With GGA-PBEsol, we obtain for Mg₃AuCu₂ (P-3m1, No. 164) a lowest optical phonon at the zone centre (negative if imaginary) of 76.31 cm⁻¹, a resistivity from phonons at 300 K (in the basal plane) of 5.663 μΩ cm, a resistivity from phonons at 300 K (along c) of 5.660 μΩ cm, an electron-phonon coupling constant λ of 0.314 and an electrons' mean free path at 300 K of 17.55 nm.
Calculations on Zn₂InAl₃O₈ (R-3m, No. 166) with HSE yield a computed band gap of 4.59 eV.
Calculations on BeO (I4/m, No. 87) (+3% biaxial strain in the (001) plane) with HSE yield a computed band gap of 7.89 eV. Experimentally, unstrained BeO (P63mc) has a band gap of 10.6 eV.
With LDA, we obtain for Hf₄AsSnN₂ (P-6m2, No. 187) a density of states within about 0.2 eV of the Fermi level of 0.298 states/eV per atom.
With N12, we obtain for Ga2AlAs3 (I-4m2) (+2% biaxial strain in the (001) plane) a volume of 22.9 Å³ per atom.
With HSE, we obtain for V₂Cu (P2₁/m, No. 11) (remark: without LO-TO splitting) a highest zone-center phonon of 290 cm⁻¹.
With optB88-vdW, we obtain for L12 ZrPt₃ (Pm-3m, No. 221) a lowest optical phonon at the zone centre (negative if imaginary) of 109.5 cm⁻¹.
With LDA+U, we obtain for CuO (P4₂/mmc, No. 131) a lowest optical phonon at the zone centre (negative if imaginary) of 169.4 cm⁻¹.
Calculations on Rb₂AcBiS₄ (P2/m, No. 10) with GGA-PBEsol (remark: without LO-TO splitting) yield a highest zone-center phonon of 251 cm⁻¹.
Calculations on NaIn₂I₃ (Immm, No. 71) with LDA (VWN) yield an electron effective mass of 0.37 electron masses.
With MACE-MPA-0 (machine-learned potential), we obtain for AlSnSeS (Ima2, No. 46) a formation energy of -0.69 eV per atom.
With PET-OMat-S (machine-learned potential), we obtain for alpha-BiFeO₃ a lowest optical phonon at the zone centre (negative if imaginary) of 85.70 cm⁻¹.
Calculations on Ba3MgC4N8 (R-3m) with TM yield a volume of 17.3 Å³ per atom.
Calculations on thortveitite-type In₂Si₂O₇ (-1% uniaxial strain along [001]) with SOGGA yield a lowest optical phonon at the zone centre (negative if imaginary) of 106.6 cm⁻¹.
With GGA-PBEsol, we obtain for Cu₂ZnGeTe₄ (I-42m, No. 121) (remark: without LO-TO splitting) a highest zone-center phonon of 220 cm⁻¹.
With r²SCAN, we obtain for Cu2SnSTeSe (P21) a lowest optical phonon at the zone centre (negative if imaginary) of 41.86 cm⁻¹.
Calculations on GaAlNP (R3m, No. 160) with GGA-PBEsol yield an elastic Debye temperature of 506.6 K.
Calculations on Cu3Au-type Ni₃Sn with r²SCAN yield a density of 9.757 g/cm³, a mean distance to the nearest neighbour of 2.608 Å, a lattice constant a of 3.688 Å and a mean distance from the Sn site to its 12 nearest neighbours of 2.608 Å. Measurements on Ni3Sn (Pm-3m) find a = 3.735 Å (diffraction).
Calculations on ordered GeS₀.₄Se₀.₆ (I4/mmm, No. 139) with HSE (remark: doubtful: the gap is so narrow that the bands may be inverted) yield a hole mass (harmonic mean over directions) of 0.052 m_e.
Calculations on AlN (+0.75% shear strain between [0001] and [1-100]) with r²SCAN yield a lowest optical phonon at the zone centre (negative if imaginary) of 249.8 cm⁻¹, a mean lattice thermal conductivity at 300 K of 335.1 W/(m K), a lattice thermal conductivity across the c axis at 300 K of 349.2 W/(m K), a lattice thermal conductivity along the c axis at 300 K of 307.0 W/(m K) and a mean lattice thermal conductivity at 300 K with a single isotope of each element of 335.5 W/(m K). When unstrained AlN (P63mc) is measured, the thermal conductivity is 180 W/(m K) (ceramic, sintered). When unstrained AlN (wurtzite, P63mc) is measured, the thermal conductivity is 260 W/(m K) and the thermal conductivity is 2.85 W/(cm K) (300 K, highest measured value).
Calculations on InGeSb₂ (R-3m, No. 166) with r²SCAN yield a lattice constant a of 4.147 Å, a lattice constant c of 21.05 Å, a density of 6.848 g/cm³ and a mean distance to the nearest neighbour of 2.932 Å.
With LDA, we obtain for MgCrF₆ (R-3, No. 148) (remark: doubtful: it includes the strain energy of another functional's geometry) a formation energy of -3.07 eV per atom.
Calculations on Be2Si2P3Bi (C2) with N12 yield a lowest optical phonon at the zone centre (negative if imaginary) of 116.0 cm⁻¹.
Calculations on Ta₅Cr (C2/m, No. 12) (-1% uniaxial strain along [001]) with PET-OMat-S (machine-learned potential) (remark: without LO-TO splitting) yield a highest zone-center phonon of 218 cm⁻¹.